Calculations on a neutral Al antisite on the Ru site (Al_Ru) in B2 ruthenium aluminide (#221) (supercell of 32 atoms, under ruthenium-rich conditions) with r2SCAN yield an energy of formation of 1.50 eV.
With PBEsol, we obtain for a (001)-oriented surface of iron monoboride (FeB) (#62) (5.9 Å thick) an E_surf of 3.28 J/m2.
With PBE, we obtain for Li3CaMnN3 (R-3) a lattice constant a of 5.719 Å and a c of 18.51 Å. Measurements on it find a = 5.744, c = 18.56 Å (single crystal, 295 K, single-crystal X-ray diffraction).
Calculations on AsPS3 (#14) with PET-OMat-S+D3(BJ) (machine-learned potential) yield a lowest zone-center optical phonon frequency (negative if imaginary) of 31.68 cm⁻¹.
Calculations on the (110) surface of IrRh (Pmmm) (6.7 Å film) with MS2 (remark: doubtful: it includes the strain energy of another functional's geometry) yield an E_surf of 2.66 J/m2.
With r2SCAN, we obtain for the (010) TiAg2BaS4 surface (#23) (7.0 Å thick) a mean NN distance of 2.427 Å, a slab thickness d between the centres of the outermost atoms of 6.495 Å and a closest atom–atom distance of 2.255 Å.
Calculations on MnSi2 (I4/mcm) with PBE yield an atomic volume of 12.5 A^3/atom.
Calculations on AlCuK4F8 (#12) with PBEsol+D3(BJ) (remark: doubtful: it includes the strain energy of another functional's geometry) yield a formation energy of -2.76 eV/atom.